According to PBEsol, Ag on the Ni site (site 2 of 2) in Ir1 Ni2 Pt1 Si4 in Pm, No. 6 (on 1 of 8 sublattice sites) has a ΔE_sub of 1.90 eV.
As measured, Ge2 S1 Se1 (alloy, Pnma) has an ionisation energy of 5.6 eV (XPS). According to PBEsol, a 2D form of Ge2 S1 Se1 in Pmc2_1, No. 26 (4-layer slab) (remark: doubtful) has an IP of 4.77 eV.
According to PBE, Mg on the Ag site (6-fold site) in Ag2 O2 Pb1 in C2/c, No. 15 (12.5% Mg substitution) (remark: doubtful) has a total magnetic moment per cell of 0.103 Bohr magnetons and a largest local spin magnetic moment μ_spin of 0.006 Bohr magnetons.
According to PBE, the (100) surface of matlockite-type SrFCl in P4/nmm (4.2 Å film) has an E_vac − E_CBM of 2.11 eV.
According to r2SCAN, C5 Hf1 Si4(100) in I-4, No. 82 (14.1 Å thick film) has a surface energy per unit area of 3.80 J m⁻².
At the PBEsol level, a 2D form of Al2 Ga1 In3 Se3 Te3 shows an E_f of -0.38 eV atom⁻¹.
At the PET-OMAD-S (machine-learned potential) level, Au2 Ge2 Te5 in P-3m1, No. 164 shows a lowest zone-centre optic mode frequency (negative when imaginary) of -29.20 1/cm.
According to LDA, Cs1 F12 K1 Rb2 Zr2 in P3m1, No. 156 has a theoretical band-gap energy of 6.78 eV.
According to PET-OMAD-S (machine-learned potential), Ag1 Cu1 Lu2 S4 in Pm, No. 6 has a cell volume per atom of 20.1 Å3/atom.
At the optB86b-vdW level, a 2D form of Mo1 S1 Te1 in P-3m1, No. 164 (2-layer slab) shows a theoretical band-gap energy of 0.92 eV.
According to r2SCAN, Hf3 O8 Si1 in Immm, No. 71 has a density of 8.469 g cm⁻³, an average nearest-neighbour interatomic distance of 1.911 angstrom, a cell parameter a of 6.195 angstrom, a b of 6.582 angstrom, a c lattice constant of 6.652 angstrom and an average distance from Hf to its 6 nearest neighbors of 2.079 angstrom.
At the PET-MAD-S 1.6 (machine-learned potential) level, Ta2 V1(110) in I4/mmm, No. 139 (6.7 Å thick film) shows a surface energy per unit area of 2.71 J m⁻².
According to LDA, the (110) surface of SnGe in F-43m (4.3 Å film, hydrogen-capped) has an E_vac − E_CBM of 3.02 eV.
At the MACE-MPA-0 (machine-learned potential) level, PdNi3 in Pmmm shows a cell volume per atom of 12.1 Å3/atom.
According to PBE, Au2 Cu1(0001) in P-3m1, No. 164 (6.7 Å thick film) (remark: doubtful) has a density of electronic states g(E) within roughly 0.2 eV on either side of the Fermi level of 0.328 states/eV per atom.
At the rev-vdW-DF2 level, Cl on the Te site in 2H-MoTe2 (on 1 of 16 sublattice sites) shows a ΔE_sub of -0.15 eV.
According to PBEsol, Ag substituting for Hg (site 3 of 3) in HgZnS2 in P3m1 (1 in 9) has a cell parameter a of 3.929 angstrom, a c lattice constant of 19.75 angstrom, a doped-site bond distance d_avg, averaged over the 4 nearest neighbours of 2.427 angstrom and a per-atom volume change ΔV/V0 of -1.012 %.
According to LDA, the (100) surface of TaNbO5 in Pmn21 (7.6 Å film) has an average nearest-neighbour interatomic distance of 1.868 angstrom, a slab thickness d between the centres of the outermost atoms of 6.243 angstrom and a separation of the closest pair of atoms of 1.838 angstrom.
According to mBJ, Al1 Ga1 In2 N8 Sc4 in Fmm2, No. 42 has an electron effective mass m* of 0.84 m_e.
According to PBE, Cd2 Mg1 Te3(11-20) in P3m1, No. 156 (9.3 Å thick film) has a surface energy per unit area of 0.23 J m⁻².
According to PBE, C54-TiSi2(010) (4.1 Å thick film) has a surface energy per unit area of 1.90 J m⁻².
According to PBEsol, Ge1 O8 Si1 Sn2 in Immm, No. 71 has an electron effective mass m* of 0.23 m_e.
At the LDA level, Ge1 Sb2 Se4 in R3m, No. 160 (remark: doubtful: it includes the strain energy of another functional's geometry) shows an E_f of -0.26 eV atom⁻¹.
According to PBE, a neutral missing Zr atom (next to 3 C) in Al2 C1 N1 Zr4 in P-3m1, No. 164 (32-atom simulation cell) has a density of electronic states g(E) within roughly 0.4 eV on either side of the Fermi level of 0.516 states/eV per atom.